As measured, Pt (Fm-3m) has a volume of 15.09 Å³/atom (diffraction).
Task: estimate the PET-OMAD-S (machine-learned potential) result for Pt in Fm-3m.
Answer: volume 15.0 Å³ per atom

Q: What does MACE-MPA-0 (machine-learned potential) give for In2AlGaP2As2 in Pm, #6 (superlattice with a 1 + 1 repeat)?
A: The volume is 25.0 Å³ per atom.

Q: What does r²SCAN give for AgCu3Ni2AlSn in Pmm2 (2 + 2 superlattice)?
A: The volume is 13.4 Å³ per atom.

Task: estimate the GGA-PBEsol result for PtRuNi2Si2Ge2 in Pm, #6 (superlattice with a 1 + 1 repeat).
Answer: volume 13.8 Å³ per atom

Q: What does DFT-LDA give for zinc blende AlP in F-43m, #216?
A: The volume is 20.2 Å³ per atom.

Task: estimate the SevenNet-l3i5 (machine-learned potential) result for TiCrCo2Sb2 in R3m, #160.
Answer: volume 16.8 Å³ per atom

Measurements on CuGaSe2 (I-42d) find a volume of 21.76 Å³/atom (293 K, diffraction).
Q: What does GGA-PBE give for chalcopyrite CuGaSe2 in I-42d?
A: The volume is 22.6 Å³ per atom.

Task: estimate the PET-OMAD-S (machine-learned potential) result for TiPtSiGe in P21 (2 + 2 superlattice).
Answer: volume 15.7 Å³ per atom